Simulation summary

* CdAl2Te4 (I422): PBEsol mean density of states in a window of roughly ±0.2 eV centred on EF 0.223 states/eV per atom
* LaNi3Cu2 (P6/mmm): optB88-vdW volume 15.1 Å³/atom
* NaLuO2 (P63/mmc): MACE-MPA-0 (machine-learned potential) volume 13.6 Å³/atom
* cubic MgTiIrAl (F-43m): PET-OMAD-S (machine-learned potential) speed of sound (longitudinal, polycrystalline) 5.300 km/s, transverse elastic wave velocity in the polycrystal 2.704 km/s, Debye temperature from elastic constants 366.1 K
* tetragonal RbCsAu4P2 (I-4m2): HISS+SOC calculated band gap 1.77 eV
* orthorhombic Cu3Au3As2 (Fmmm): PBEsol volume 25.6 Å³/atom
* tetragonal Li2ScAlO4 (I-42m): G0W0+BSE Eb^exc of the direct-exciton ground state 1.277 eV, EX (lowest bright state) 5.910 eV, refractive index at λ = 589 nm from the Bethe–Salpeter equation 1.895
* Li2Be2PSb (P4mm): HSE06 wavenumber of the lowest-lying optical phonon at the Brillouin zone centre (negative if imaginary) 107.5 cm⁻¹
* rhombohedral KSr2O6I (R-3): PBEsol calculated direct gap Eg,dir 3.152 eV
* monoclinic Au2AgZn (C2/m): BEEF-vdW volume 17.8 Å³/atom
* V4Se3S5 (Cm): HSE06+D3(BJ) net spin moment 0.34 μB per atom
* orthorhombic BaSiO3 (P212121): PBEsol mean high-frequency relative permittivity 3.062, isotropically averaged refractive index n(λ → ∞) 1.750 [observed: refractive index = 1.67]
* SrGdO4 (Cm): PBEsol transverse elastic wave velocity in the polycrystal 2.238 km/s, Debye temperature from elastic constants 305.0 K
* cubic Nb6AlGa (Pm-3): r2SCAN mean density of states in a window of roughly ±0.2 eV centred on EF 1.329 states/eV per atom
* Pd, +1.5% (111) biaxial strain: r2SCAN volume 15.1 Å³/atom [observed: unstrained Pd (Fm-3m): volume = 14.75 Å³/atom (diffraction)]
* In3AlP2As2 (R3m): WC (remark: doubtful: it includes the strain energy of another functional's geometry) heat of formation -0.27 eV per atom
* orthorhombic SrSnZnSb2 (Cmc21): HSE06 mean density of states in a window of roughly ±0.2 eV centred on EF 0.090 states/eV per atom
* tetragonal BaRh2B2 (I4/mmm): r2SCAN heat of formation -0.58 eV per atom
* Y3Sc2Ga2N7 (R-3m): PBEsol volume 12.0 Å³/atom
* AuGeSb (P213): HSE06 speed of sound (longitudinal, polycrystalline) 3.694 km/s, transverse elastic wave velocity in the polycrystal 1.864 km/s, Debye temperature from elastic constants 221.9 K
* rhombohedral Sr2AuP (R-3m): PBEsol electron effective mass m* 0.21 m_0
* CsKH2 (R3m), on the lattice of CsRbH2: HSE06 calculated direct gap Eg,dir 3.669 eV
* Hf2TiC3 (I4/mmm): r2SCAN out-of-plane (c-axis) ρλ product 26.86 10⁻¹⁶ Ω m²
* CrCuSi2Te6 (R3): r2SCAN mean density of states in a window of roughly ±0.4 eV centred on EF 0.457 states/eV per atom, spin polarization near the Fermi level -0.11 %, highest spin moment of any atom 3.219 μB